Q: What does HSE06 give for MgVN₂ (P6₃/mmc, hexagonal)?
A: The largest on-site spin moment is 1.062 μB.

Q: What does HSE06 give for Mn6ZnGeN2 (P4/mmm)?
A: The largest on-site spin moment is 3.593 μB.

Q: What does HSE06 give for Rb₂MoOCl₅ (I4mm, tetragonal) (on the lattice of Cs2MoOCl5)?
A: The largest on-site spin moment is 0.898 μB.

Q: What does HSE06+D3(BJ) give for V₂Pt₃S₄Se₆ (P3m1, trigonal) (+1.5% biaxial strain in the (0001) plane, other dimensions held)?
A: The largest on-site spin moment is 1.389 μB.

Task: estimate the MS2 result for MnZrO₃ (R3c, rhombohedral) (+1.5% biaxial strain in the (0001) plane, other dimensions held).
Answer: largest on-site spin moment 4.457 μB

Task: estimate the r2SCAN result for AmCl₃ (P6₃/m, hexagonal).
Answer: largest on-site spin moment 5.874 μB

Q: What does TASK give for InMnGaBr6 (P312)?
A: The largest on-site spin moment is 4.596 μB.

Task: estimate the HISS result for ScMn₂ (Fd3̄m, cubic) (remark: doubtful).
Answer: largest on-site spin moment 4.343 μB, isotropic Poisson ratio (VRH) 0.088, polycrystalline longitudinal sound velocity 4.450 km s⁻¹, isotropic aggregate VS 2.992 km s⁻¹ and Debye temperature derived from elastic moduli 353.0 K

Q: What does HSE06 give for LiCe2OsO6 (P21/c)?
A: The largest on-site spin moment is 0.930 μB.

Task: estimate the HSE06 result for C₁₄H₂₄N₂NiO₁₅P₄ (C2/c, monoclinic) (at 1 GPa).
Answer: largest on-site spin moment 1.716 μB

Task: estimate the LC-ωPBE result for GdCdAsO (P4/nmm, tetragonal) (on the lattice of GdZnAsO).
Answer: largest on-site spin moment 6.808 μB

Q: What does PBEsol give for Ta₂VO₆ (P4₂/mnm, tetragonal) (+2% biaxial strain in the (001) plane) (remark: not the ground state)?
A: The largest on-site spin moment is 2.146 μB, the elastic strain energy is 9.653 meV per atom and the mean in-plane stress σ∥ (positive = tensile) is 7.031 GPa.

Q: What does r2SCAN give for IrF4 (Fdd2) (+1% biaxial strain in the (100) plane)?
A: The largest on-site spin moment is 0.698 μB, the elastic strain energy is 0.045 meV per atom and the mean in-plane stress σ∥ (positive = tensile) is 0.499 GPa.

Task: estimate the r2SCAN result for K₄NiO₄ (C2/m, monoclinic) (on the lattice of Rb4NiO4).
Answer: largest on-site spin moment 0.980 μB

Q: What does HSE06 give for BaCeAuTe₃ (Cmcm, orthorhombic)?
A: The largest on-site spin moment is 0.987 μB.

Task: estimate the rSCAN result for LiMnAs (P4/nmm, tetragonal).
Answer: largest on-site spin moment 3.892 μB
As measured, it has an ordered moment of 3.72 μB (tetragonal, antiferromagnetic, for Mn, 1.6 K, neutron powder diffraction).

Q: What does MVS give for MnNiGe (P6₃/mmc, hexagonal) (spins up-down-up-down)?
A: The largest on-site spin moment is 3.449 μB.

Q: What does PBEsol+SOC give for Mn₃HgS₄ (Pmm2, orthorhombic) (remark: not the ground state)?
A: The largest on-site spin moment is 4.355 μB and the largest magnitude of the atomic orbital moment μL is 0.002 μB.

Task: estimate the HSE06 result for NaGdO₂ (R3̄m, rhombohedral).
Answer: largest on-site spin moment 6.842 μB

Task: estimate the HSE06 result for GdAgOSe (P4/nmm, tetragonal).
Answer: largest on-site spin moment 6.849 μB

Task: estimate the HSE03 result for NpBr₃ (P6₃/m, hexagonal) (+0.8% biaxial strain in the (0001) plane).
Answer: largest on-site spin moment 3.970 μB, elastic strain energy 0.266 meV per atom and mean in-plane stress σ∥ (positive = tensile) 0.226 GPa

Task: estimate the HSE06 result for a 2D form of NpTeO₅.
Answer: largest on-site spin moment 1.108 μB

Q: What does PBEsol give for triple perovskite Ba₃NiNb₂O₉ (-2.25% uniaxial strain along [11-20], other dimensions held)?
A: The largest on-site spin moment is 1.552 μB, the elastic strain energy is 6.327 meV per atom and the uniaxial tensile stress (negative in compression) is -6.558 GPa.
When unstrained Ba3NiNb2O9 (P-3m1) is measured, the ordered moment is 1.81 μB (for Ni, 2 K, neutron powder diffraction).

Task: estimate the AM05 result for NiS₂O₇ (P1̄, triclinic).
Answer: largest on-site spin moment 1.620 μB